| Compound | Symmetry | System | Functional | Result | lab value |
|---|---|---|---|---|---|
| rhombohedral Br6CuK2Rh | R-3 | no spin | r²SCAN+rVV10 | theoretical energy gap 0.6 eV | - |
| tetragonal FLaSe | - | - | r²SCAN | atomic volume 21 Å³/atom | - |
| monoclinic AlF4Tl | C2/c | - | PBEsol | atomic volume 14 Å³/atom | AlF4Tl (P4/mmm): volume 14.36 Å³/atom (diffraction) |
| tetragonal FeLi2O4 | I-4 | - | PBE | D_calc 2.49 g cm⁻³; cohesive energy of the solid 4.41 eV/atom | - |
| rhombohedral Al2LiNbO6 | R3 | - | r²SCAN | magnetic moment per atom 0.0 μ_B/atom | - |
| triclinic LiOH·2H2O | P1 | - | r²SCAN+rVV10 | atomic volume 7 Å³/atom | - |
| tetragonal IOYb | P4/nmm | - | r²SCAN+rVV10 | enthalpy of formation -2.7 eV/atom | - |
| orthorhombic BCoFe | Ima2 | - | r²SCAN | magnetic moment per atom 1.2 μ_B/atom | - |
| O'3-NaNiO2 | C2/m | - | r²SCAN+U | enthalpy of formation -1.4 eV/atom | - |
| orthorhombic CaCl2O8 | Fddd | compare: mixture | LDA against the same mixture | LDA energy relative to the mixture of competing phases -26 meV atom⁻¹ | - |
| tetragonal Bi3FO3S | P4/nmm | - | r²SCAN+rVV10 | atomic volume 16 Å³/atom | - |
| Cs7Rb3Se5 | I-4m2 | - | PBE | atomic volume 49 Å³/atom | - |
| tetragonal BeNi8Si4Th | I4/mcm | - | PBEsol | atomic volume 12 Å³/atom | - |
| Bi2HfO4F2 | I4/mmm | - | HSE06 | theoretical E_g^dir 4.56 eV | - |
| tetragonal Be2Os2U | I4/mmm | - | r²SCAN | D_calc 13.98 g cm⁻³; cohesive energy of the solid 5.84 eV/atom; DOS(E_F) 0.53 per eV per atom | - |
| Sr2NiMoO6 | I4/m | - | r²SCAN | D_calc 5.84 g cm⁻³ | - |
| orthorhombic GeHfPt | Pnma | - | r²SCAN | D_calc 14.71 g cm⁻³; cohesive energy of the solid 6.27 eV/atom; DOS(E_F) 0.05 per eV per atom | - |
| rhombohedral BiIO3Ra2 | R-3 | - | HSE06 | theoretical energy gap 4.6 eV | - |
| pseudobrookite MgO5Ti2 | - | - | r²SCAN | driving force (−ΔE) for reaction with solid Si 0.84 eV per Si atom; first-stage gravimetric Si uptake capacity 5.6 % | - |
| triclinic Co2K3O7P | P1 | - | PBE | largest atomic magnetic moment 2.20 Bohr magnetons; μ_0M_s 0.00 T; lowest energy among non-FM spin configurations, referenced to FM -249 meV per magnetic atom | - |
| CsBe2F5 | P4132 | - | r²SCAN0 | theoretical energy gap 10.8 eV | - |
| trigonal C12ClF15Si4 | P3 | - | r²SCAN+rVV10 | enthalpy of formation -2.0 eV/atom | - |
| tetragonal AsGaO4 | P-42_1m | - | r²SCAN+rVV10 | D_calc 6.14 g cm⁻³; cohesive energy of the solid 4.60 eV/atom | AsGaO4 (hexagonal, P3121): density 4.2 g/cm³ (calculated from X-ray cell) |
| NbNiP | P-62m | - | r²SCAN | magnetic moment per atom 0.0 μ_B/atom | - |